Calculations on Sr2CrO3Cl [P4/nmm] with r2SCAN+U yield a calculated bandgap of 2.53 eV.

Calculations on Ba6NpO8 [#225] with HSE yield a calculated bandgap of 2.54 eV.

With an optimally tuned hybrid with spin-orbit coupling, we obtain for Cd2PbSiP4 [#82] a calculated bandgap of 1.15 eV.

With HSE, we obtain for double perovskite LiLa2RuO6 a calculated bandgap of 2.57 eV.

With DD-r2SCANH with spin-orbit coupling, we obtain for CuGa3As2Se2 [#115] a calculated bandgap of 0.83 eV.

With HSE, we obtain for MgHgSn2P4 [I-4] a calculated bandgap of 1.35 eV.

With DD-RSH-CAM with spin-orbit coupling, we obtain for CuCd2AlS4 [#82] a calculated bandgap of 3.02 eV.

Calculations on low-temperature orthorhombic La2NiO4 with r2SCAN+U yield a calculated bandgap of 2.48 eV. Measurements on it find an optical gap of 4.0 eV (for charge-transfer excitations, at an unstated temperature).